| Formula | Symmetry | System | Method | Result | lab value |
|---|---|---|---|---|---|
| InGaAsSb | R3m | - | LDA | a-axis length 4.268 Å; c lattice constant 21.16 Å; mass density 5.688 g cm⁻³; average nearest-neighbor distance 2.585 Å; d$_{min}$(As–first shell) 2.557 Å; longest As bond length in the first coordination shell 2.606 Å | - |
| Ga$_2$AlPAs$_2$ | Cm | - | r2SCAN | a-axis length 13.13 Å; unit cell dimension b 3.959 Å; c lattice constant 5.600 Å; mass density 4.380 g cm⁻³; average nearest-neighbor distance 2.396 Å; conventional unit cell angle β 115.2 degrees | - |
| CdMn$_3$Te$_4$ | R3m | +2.4% isotropic strain within the (0001) plane | PBE | a-axis length 4.671 Å; c lattice constant 43.40 Å; mass density 4.785 g cm⁻³; average nearest-neighbor distance 2.777 Å; d$_{min}$(Cd–first shell) 2.872 Å; longest Cd bond length in the first coordination shell 2.873 Å | - |
| InAlSe$_3$ | C2/m | under uniaxial strain of +3% in the [100] direction | PBEsol | a-axis length 16.82 Å; unit cell dimension b 3.895 Å; c lattice constant 7.577 Å; mass density 5.202 g cm⁻³; average nearest-neighbor distance 2.553 Å; d$_{min}$(In–first shell) 2.549 Å | - |
| Cs$_2$Co$_2$ZnO$_4$ | C2/c | - | PBE+U | a-axis length 15.87 Å; unit cell dimension b 6.794 Å; c lattice constant 5.889 Å; conventional unit cell angle β 101.2 degrees | - |
| In2AlP2As | P3m1 | - | PBEsol | a-axis length 4.103 Å; c lattice constant 10.09 Å; mass density 4.441 g cm⁻³; average nearest-neighbor distance 2.491 Å | - |
| SrPbCuO$_3$ | Imm2 | - | PBEsol | a-axis length 3.512 Å; unit cell dimension b 3.933 Å; c lattice constant 12.64 Å; mass density 7.731 g cm⁻³; average nearest-neighbor distance 2.130 Å; d$_{min}$(Sr–first shell) 2.506 Å | - |
| Sn$_3$S$_4$Se$_2$ | P-3m1 | +1.5% isotropic strain within the (0001) plane | PBE+D3(BJ) | a-axis length 3.779 Å; c lattice constant 17.30 Å; mass density 4.986 g cm⁻³; average nearest-neighbor distance 2.635 Å; d$_{min}$(S–first shell) 2.613 Å; longest S bond length in the first coordination shell 2.616 Å | - |
| Si$_7$C | P3m1 | under uniaxial strain of +1.6% in the [11-20] direction | PBE | a-axis length 3.679 Å; c lattice constant 12.19 Å; mass density 2.400 g cm⁻³; average nearest-neighbor distance 2.189 Å; d$_{min}$(C–first shell) 1.917 Å; longest C bond length in the first coordination shell 1.917 Å | - |
| zirconium nitride | P6$_3$/mmc | - | r2SCAN | a-axis length 3.187 Å; c lattice constant 5.488 Å; mass density 7.240 g cm⁻³; average nearest-neighbor distance 2.295 Å | ZrN (cubic, Fm-3m): density = 7.32 g/cm³ (293 K) |
| α-manganese telluride | P6$_3$/mmc | -2% isotropic strain within the (0001) plane | PBE | a-axis length 4.005 Å; c lattice constant 6.516 Å; mass density 6.697 g cm⁻³; average nearest-neighbor distance 2.829 Å; d$_{min}$(Mn–first shell) 2.829 Å; longest Mn bond length in the first coordination shell 3.258 Å | unstrained MnTe (hexagonal, P63/mmc): density = 6 g/cm³ (298 K); unstrained MnTe (α, NiAs type, P63/mmc): a = 4.143 Å (293 K) |
| CoPd | P3m1 | -1% isotropic strain within the (11-20) plane | PBE | a-axis length 2.665 Å; c lattice constant 17.00 Å; mass density 10.39 g cm⁻³; average nearest-neighbor distance 2.548 Å; d$_{min}$(Co–first shell) 2.427 Å; longest Co bond length in the first coordination shell 2.707 Å | - |
| LaSi$_2$TaO$_8$ | I-4m2 | under 2.5 GPa | PBEsol | a-axis length 6.831 Å; c lattice constant 5.963 Å; mass density 6.016 g cm⁻³; average nearest-neighbor distance 1.736 Å; d$_{min}$(Ta–first shell) 2.127 Å; longest Ta bond length in the first coordination shell 2.149 Å | - |
| BaMnSb2 | I4/mmm | at 8 GPa | r2SCAN | a-axis length 4.301 Å; c lattice constant 23.12 Å; mass density 6.767 g cm⁻³; average nearest-neighbor distance 2.953 Å; d$_{min}$(Mn–first shell) 2.685 Å; longest Mn bond length in the first coordination shell 2.685 Å | BaMnSb2 (I4/mmm) at ambient pressure: a = 4.53, c = 24.34 Å (diffraction) |
| Ru$_2$Co$_2$PtAl$_5$ | P4mm | under uniaxial strain of +1.2% in the [001] direction | PBE | a-axis length 2.974 Å; c lattice constant 14.81 Å; mass density 8.241 g cm⁻³; average nearest-neighbor distance 2.541 Å; d$_{min}$(Pt–first shell) 2.654 Å; longest Pt bond length in the first coordination shell 3.089 Å | - |
| 2H-tin disulfide | - | -0.5% isotropic strain within the (0001) plane | PBE+D3(BJ) | a-axis length 3.652 Å; c lattice constant 5.804 Å; mass density 4.529 g cm⁻³; average nearest-neighbor distance 2.579 Å; d$_{min}$(Sn–first shell) 2.579 Å; longest Sn bond length in the first coordination shell 2.579 Å | unstrained SnS2 (CdI2 type, P-3m1): a = 3.62, c = 5.85 Å; unstrained SnS2 (berndtite, P-3m1): density = 4.5 g/cm³ (synthetic) |
| TiSnS$_4$ | P3m1 | under uniaxial strain of -1.5% in the [11-20] direction | PBE+D3(BJ) | a-axis length 3.525 Å; c lattice constant 11.52 Å; mass density 3.987 g cm⁻³; average nearest-neighbor distance 2.486 Å; d$_{min}$(Sn–first shell) 2.535 Å; longest Sn bond length in the first coordination shell 2.550 Å | - |
| GaVO4 | P3121 | - | PBE+U | a-axis length 5.453 Å; c lattice constant 12.01 Å | - |
| W$_4$SeTe$_7$ | Pm | -1.5% isotropic strain within the (001) plane | PBE+D3(BJ) | a-axis length 6.105 Å; unit cell dimension b 3.409 Å; c lattice constant 13.80 Å; mass density 9.875 g cm⁻³; average nearest-neighbor distance 2.711 Å; d$_{min}$(Se–first shell) 2.626 Å | - |
| InGaSe2 | - | sheet | PBEsol | a-axis length 3.868 Å; unit cell dimension b 6.733 Å; average nearest-neighbor distance 2.513 Å; z$_{max}$ − z$_{min}$ of the atomic positions 5.292 Å; d$_{min}$(Ga–first shell) 2.471 Å; longest Ga bond length in the first coordination shell 2.489 Å | - |
| In$_3$MnF$_6$ | P4/mnc | - | PBE+U | a-axis length 6.233 Å; c lattice constant 8.939 Å | - |
| Ni2CuSn | Amm2 | at 1.5 GPa | PBE | a-axis length 4.282 Å; unit cell dimension b 5.339 Å; c lattice constant 9.318 Å; mass density 9.342 g cm⁻³; average nearest-neighbor distance 2.570 Å; d$_{min}$(Cu–first shell) 2.478 Å | - |
| Ga$_5$NP$_2$As$_2$ | R3m | - | PBE | a-axis length 3.849 Å; c lattice constant 47.09 Å; mass density 4.736 g cm⁻³; average nearest-neighbor distance 2.287 Å | - |
| indium antimonide | P4/mmm | P4/mmm starting geometry | r2SCAN | a-axis length 3.342 Å; c lattice constant 4.946 Å; mass density 7.110 g cm⁻³; average nearest-neighbor distance 3.342 Å; shortest In nearest-neighbor distance 3.342 Å | InSb (cubic, F-43m): density = 5.775 g/cm³ (300 K) |
| W$_2$S$_3$Te | P3m1 | under uniaxial strain of -3.6% in the [1-100] direction | PBE+D3(BJ) | a-axis length 3.153 Å; c lattice constant 12.58 Å; mass density 8.872 g cm⁻³; average nearest-neighbor distance 2.440 Å; d$_{min}$(W–first shell) 2.382 Å; longest W bond length in the first coordination shell 2.714 Å | - |
| ZrNbCN | P4mm | +1.5% biaxial strain in the (001) plane | PBE | a-axis length 3.268 Å; c lattice constant 18.09 Å; mass density 7.225 g cm⁻³; average nearest-neighbor distance 2.241 Å; d$_{min}$(N–first shell) 2.224 Å; longest N bond length in the first coordination shell 2.319 Å | - |
| CoPt$_2$NiSi$_4$ | Pm | - | PBEsol | a-axis length 5.311 Å; unit cell dimension b 3.404 Å; c lattice constant 5.835 Å; mass density 9.763 g cm⁻³; average nearest-neighbor distance 2.306 Å; conventional unit cell angle β 90.14 degrees | - |
| In$_4$Al$_2$P$_3$Sb$_3$ | Cm | - | r2SCAN | a-axis length 15.85 Å; unit cell dimension b 4.280 Å; c lattice constant 10.34 Å; mass density 4.785 g cm⁻³; average nearest-neighbor distance 2.570 Å; conventional unit cell angle β 106.0 degrees | - |
| TaWSSe$_3$ | Pm | - | r2SCAN+D3(BJ) | a-axis length 5.799 Å; unit cell dimension b 3.341 Å; c lattice constant 12.84 Å; mass density 8.461 g cm⁻³; average nearest-neighbor distance 2.493 Å; conventional unit cell angle β 90.16 degrees | - |
| ZrSiC$_2$ | Cm | - | PBE | a-axis length 27.19 Å; unit cell dimension b 3.248 Å; c lattice constant 5.560 Å; mass density 4.848 g cm⁻³; average nearest-neighbor distance 1.994 Å; conventional unit cell angle β 90.18 degrees | - |
| In$_4$Se$_3$S | P3m1 | +1% isotropic strain within the (0001) plane | PBE+D3(BJ) | a-axis length 4.026 Å; c lattice constant 16.29 Å; mass density 5.289 g cm⁻³; average nearest-neighbor distance 2.633 Å; d$_{min}$(Se–first shell) 2.653 Å; longest Se bond length in the first coordination shell 2.656 Å | - |
| ZrTiN$_2$ | R-3m | - | PBE | a-axis length 3.137 Å; c lattice constant 15.30 Å; mass density 6.383 g cm⁻³; average nearest-neighbor distance 2.192 Å | - |